formula  space group  case  method  remark  result  experiment
orthorhombic SnHf2SiO8  #59  -  SevenNet-l3i5 (machine-learned potential)  -  aggregate shear-wave velocity V_S 3.740 km s⁻¹; θ_D from elastic constants 551.3 K  -
hexagonal niobium mononitride  #186  -  PET-OMat-S (machine-learned potential)  -  atomic volume 13.4 A^3/atom  NbN (Fm-3m): volume = 10.57 Å³/atom (diffraction)
hexagonal WMoS4  #187  uniaxial strain ∥ [11-20]: -1.2%  PBE+D3(BJ)  -  calculated E_gap 0.82 eV  unstrained WMoS4 (alloy, P63/mmc): band gap = 1.4 eV (photoluminescence at ambient conditions)
rhombohedral TiFe5O8  #166  -  DFT-r2SCAN  -  total magnetic moment per atom 0.22 Bohr magnetons per atom  -
tungsten disulphide  -  2D form, +4.5% uniaxial strain along the shortest lattice vector, other dimensions fixed  DFT-PBE  -  softest optical mode frequency at q = 0 (negative if unstable) 275.7 cm-1  -
tetragonal HfZr2NbO8  #115  -  DFT-PBE  -  mass density 7.179 g/cc; mean distance to the closest neighbouring atom 2.065 Å; unit-cell parameter a 3.596 Å; lattice parameter c 10.41 Å; mean Nb-site bond distance (CN = 8) 2.207 Å  -
Mg2Cd3SeTe4  R3m  -  PET-OMAD-S+D3(BJ) (machine-learned potential)  -  bulk modulus B 44 GPa  -
orthorhombic MgZnO2  #46  uniaxial strain ∥ [010]: +0.75%  DFT-PBEsol  -  atomic volume 11.9 A^3/atom  -
trigonal In3NP2  #156  -  PET-OMat-S (machine-learned potential)  -  atomic volume 22.8 A^3/atom  -
cubic InGa3Sb4  #215  -0.75% (111) biaxial strain  B3LYP  doubtful: the run may have ended in a false, metastable or unconverged electronic or spin state  calculated E_gap 0.63 eV  unstrained Ga0.75In0.25Sb (alloy, F-43m): band gap = 0.5 eV (polycrystal, 300 K, electrical and optical)
cubic Ba2ZnTeO6  #225  -1% (001) biaxial strain  DFT-PBE  -  energy difference ΔE with respect to the unstrained lattice 1.055 meV per atom; mean in-plane stress (negative in compression) -1.238 GPa  -
β-H2CdO2  -  uniaxial strain ∥ [0001]: -1.5%  PBE+D3(BJ)  -  softest optical mode frequency at q = 0 (negative if unstable) 236.1 cm-1; mean high-frequency relative permittivity 3.566; orientationally averaged refractive index in the long-wavelength limit 1.888; birefringence n_∥ − n_⊥ relative to the optic axis -0.213  unstrained H2CdO2 (P-3m1): refractive index = 1.802 (at 589 nm, in the basal plane)
orthorhombic zinc telluride  #63  -  rSCAN  -  electronic density of states near the Fermi level (within about 0.4 eV) 0.224 states/eV per atom  -
W2MoS6  -  2D form, +2.4% in-plane uniaxial strain perpendicular to the shortest lattice vector  HSE06@PBE  -  E_vac − E_VBM 5.99 eV  -
tetragonal GeScSbTe4  #119  -  PW91  -  atomic volume 31.0 A^3/atom  -
cubic ScMg3  #221  -  DFT-PBEsol  -  mass density 2.178 g/cc; mean distance to the closest neighbouring atom 3.167 Å; unit-cell parameter a 4.479 Å; mean Mg-site bond distance (CN = 12) 3.167 Å  -